Computed values

* NaLi2BN2 (I4/mmm): r²SCAN+rVV10 D_calc 2.03 g cm⁻³, E_compound − E_competing phases 10 meV per atom, crystal binding energy relative to isolated atoms 4.27 eV/atom
* Fe2RhAu2 (I4/mmm): r²SCAN magnetic moment 0.00 Bohr magnetons per atom
* Dy2S3 (R-3c): r²SCAN enthalpy of formation -2.40 eV/atom
* GaP: r²SCAN, on the structure from r²SCAN, of the electrons alone, at long wavelengths r2SCAN refractive index 3.060, optical birefringence from the r2SCAN functional 0.000 [experiment: refractive index = 3.2 (298 K)]
* wurtzite MgSe (P63mc): G₀W₀@r²SCAN, before the exciton calculated G₀W₀ quasiparticle gap (excitonic effects neglected) 4.63 eV
* Li2LaAgP2 (P3m1): r²SCAN+rVV10 D_calc 4.92 g cm⁻³, crystal binding energy relative to isolated atoms 3.95 eV/atom
* LaPdGe3 (I4mm): r²SCAN magnetic moment 0.00 Bohr magnetons per atom
* ordered Ba0.5Sr0.5Al4Te7 (Pm): r²SCAN+rVV10 magnetic moment 0.00 Bohr magnetons per atom
* UN2 (Fm-3m): GGA-PBE D_calc 12.02 g cm⁻³, crystal binding energy relative to isolated atoms 6.94 eV/atom [experiment: density = 11.73 g/cm³ (cubic, theoretical density)]
* alpha-NaFeO2-type SrHfN2: r²SCAN D_calc 8.56 g cm⁻³, E_compound − E_competing phases 17 meV per atom, crystal binding energy relative to isolated atoms 6.03 eV/atom
* Rb3TmF6 (Fm-3m): r²SCAN atomic volume 21.3 Å3/atom
* Cs3IO(IO3)2 (P1): r²SCAN+rVV10 magnetic moment 0.00 Bohr magnetons per atom
* Cr2UO6 (P-31m): r²SCAN+U maximum local magnetic moment 2.36 μ_B, saturation magnetization 0.00 T, ferromagnetic stabilization energy relative to the lowest competing magnetic order -37 meV per magnetic atom
* Sm2MoSiO8 (I-4m2): a learned potential, quasi-harmonic to first order, on a structure that the potential relaxed and DFT didn't coefficient of linear thermal expansion parallel to c at 300 K (machine learning force field) 7.0 ppm/K
* CuNi4O8 (R-3m): r²SCAN+U maximum local magnetic moment 1.54 μ_B, saturation magnetization 0.09 T, modulus of the electron spin polarization P(EF) 100 %
* RbInO2 (I-42d): r²SCAN atomic volume 19.2 Å3/atom
* Cs5Mn6Sb4As2 (I4/mmm): GGA-PBE maximum local magnetic moment 3.62 μ_B, saturation magnetization 0.00 T, modulus of the electron spin polarization P(EF) 0.0 %, ferromagnetic stabilization energy relative to the lowest competing magnetic order -283 meV per magnetic atom
* Cs2CdBr4 (Ama2): r²SCAN+rVV10 atomic volume 40.7 Å3/atom [experiment: Cs2CdBr4 (Pnma): volume = 40.60 Å³/atom (diffraction)]
* LiAg3Ir2O6 (C2/m): GGA-PBE magnetic moment 0.17 Bohr magnetons per atom
* Lu3ZnP3S (R3m): r²SCAN+rVV10 atomic volume 20.6 Å3/atom
* SrCo3Ga2 (P6/mmm): r²SCAN magnetic moment 0.58 Bohr magnetons per atom
* LaNi4PdAs3 (Cmcm): r²SCAN enthalpy of formation -0.61 eV/atom
* Cs3Au3As2 (R-3m): HSE06 with spin-orbit coupling calculated energy band gap 1.82 eV
* M'-type GdTaO4: r²SCAN energy released on reacting with solid Si 0.65 eV per Si atom, first-step mass gain due to Si uptake 12.9 %